First-principles data

ScPdGa5 [P4/mmm] | LDA | atomic volume: 16 A^3/atom
ScHfZr2 [P4/mmm] | PBEsol | unit cell dimension a: 4.460 angstrom | lattice parameter c: 4.445 angstrom | crystallographic density D_x: 7.623 g/cm^3 | mean nearest-neighbour distance: 3.148 angstrom
Zr3Au [P4/mmm], lattice parameters set to Nb3Au values | WC | DOS within ~0.2 eV of E_F: 1.135 states/eV per atom | mean Fermi velocity ⟨v_F⟩: 3.512 10⁵ m/s | isotropically averaged Drude plasma energy: 5.501 eV | Drude ħω_p (ab-plane component): 5.792 eV | free-carrier plasma energy in the c direction: 4.867 eV | orientation-averaged ρλ product: 7.507 10⁻¹⁶ Ω m²
MgRuPd2 [P4/mmm] | PET-OMat-S (machine-learned potential) | atomic volume: 15 A^3/atom
Ba2Cu3S5 [Cmmm], (001) biaxial strain, ε_∥ = +3%, ε_⊥ = 0 | HISS (remark: doubtful: it relaxed to a cell whose proportions differ from the given one's by over 8%) | DOS within ~0.2 eV of E_F: 0.095 states/eV per atom | strain energy: 19.77 meV per atom | mean in-plane normal stress in the tension-positive convention: 3.955 GPa
Ru2Ga3 [I4/mmm], uniaxially strained by +0.75% along [100] | r2SCAN | lowest q = 0 optical phonon frequency ν_opt (minus sign if imaginary): 108.3 cm⁻¹
MgBe2ZnS4 [P-42m] | r2SCAN | directionally averaged hole effective mass (harmonic mean): 0.544 m_0 | ω_max(Γ) of the simulation cell: 556.8 cm⁻¹
Nb3Mo3CuAl [R3] | MACE-MPA-0 (machine-learned potential) | ΔH_f: -0.1 eV per atom
MoMn3Ge2C2 [P3m1] | PBEsol (remark: without LO-TO splitting) | highest optical phonon frequency at Γ: 656 cm⁻¹
Pb5Si3 [P-43m] | PBEsol | ΔH_f: 0.5 eV per atom
V4CN3 [Pmm2], lattice parameters set to Ta4CN3 values | r2SCAN | mean nearest-neighbour distance: 2.224 angstrom | average of the 6 shortest interatomic distances from the V site: 2.234 angstrom
SrRu2GaAs [I4mm] | HSE06 | calculated band gap: 0.0 eV
Ti2Si3C5 [R3m] | r2SCAN (remark: doubtful) | m_e*: 0.98 m_0
Y2AuZnSi2 [P-6m2] | SevenNet-0 (machine-learned potential) | atomic volume: 20 A^3/atom
MoP [Pnma] | PET-OMAD-S (machine-learned potential) | G_VRH: 118.1 GPa | aggregate Young's modulus Y (VRH): 296.5 GPa | relative energy E_rel vs. the WC-type polymorph: 88.14 meV per atom | isotropic Poisson ratio (VRH): 0.255 | polycrystalline longitudinal sound velocity: 6.952 km/s | v_t (polycrystal): 3.985 km/s
AlAs, (111) biaxial strain, ε_∥ = +2%, ε_⊥ = 0 | r2SCAN+D4 | low-frequency dielectric constant: 10 [measured: unstrained AlAs (zincblende, F-43m): static permittivity 10.1 (300 K)]
BaAuBSe3 [C2/m], at 6 GPa | SG4 | atomic volume: 21 A^3/atom
Ga2S5 [I4/m] | PBEsol | second-order elastic constant C33: 122.4 GPa | second-order elastic constant C44: 19.44 GPa | isotropic Poisson ratio (VRH): 0.152 | polycrystalline longitudinal sound velocity: 4.378 km/s | v_t (polycrystal): 2.804 km/s | elastic Debye temperature θ_D: 336.0 K
MgAl2TiO6 [R-3] | DD-r2SCANH | calculated band gap: 6.5 eV
FeNbO4 [Cmmm] | r2SCAN (remark: not the ground state) | highest spin moment of any atom: 4.067 μB
BaAu2Ga2 [I4/mmm], uniaxially strained by +2.25% along [001] | HSE06 | atomic volume: 24 A^3/atom
Sn2SiC [Cm] | GAM | atomic volume: 22 A^3/atom
γ-Ni2SiO4 | LDA | highest spin moment of any atom: 1.558 μB [measured: Ni2SiO4 (Pnma): ordered moment 2.03 μB (for Ni, 2 K, neutron powder diffraction)]
YRu2P2 [I4/mmm], strained +2.25% in shear between [100] and [001] | PBEsol+DMFT | calculated band gap: 0.0 eV
NaYW2O8 [I-4], lattice parameters set to NaBiW2O8 values | r2SCAN | lowest q = 0 optical phonon frequency ν_opt (minus sign if imaginary): 85.80 cm⁻¹
SrSn2SbAs [C2/m] | vdW-DF-cx | atomic volume: 30 A^3/atom
Nb3Al5 [Cmmm] | r2SCAN | crystallographic density D_x: 5.283 g/cm^3 | mean nearest-neighbour distance: 2.745 angstrom | unit cell dimension a: 8.140 angstrom | unit cell dimension b: 8.465 angstrom | lattice parameter c: 3.773 angstrom | average of the 12 shortest interatomic distances from the Nb site: 2.855 angstrom
MnAl [Pm-3m] | optPBE-vdW | magnetization M: 0.9 μ_B/atom
Al2NP [Pmn21], at 3 GPa | MS2 | atomic volume: 14 A^3/atom
CaMgVI6 [P312], (0001) biaxial strain, ε_∥ = +2%, ε_⊥ = 0 | r2SCAN+D3(BJ) | lowest q = 0 optical phonon frequency ν_opt (minus sign if imaginary): 45.55 cm⁻¹
Zr2Ru3Sn [P-3m1] | PET-OMat-S (machine-learned potential) | lowest q = 0 optical phonon frequency ν_opt (minus sign if imaginary): 148.0 cm⁻¹
Pb2SSe [P-4m2] | HSE12 | calculated band gap: 1.3 eV [measured: PbS0.5Se0.5 (alloy, Fm-3m): band gap 0.33 eV (300 K)]